DFT results

| formula | symmetry | functional | result | lab value |
|---|---|---|---|---|
| PbVO3 | P4mm, no. 99 | r2SCAN | atomic volume 13.7 A^3/atom | volume 13.53 Å³/atom (300 K, diffraction) |
| GdTa2Ge2 | P4/mmm, no. 123 | r2SCAN | E_form -0.52 eV/atom | - |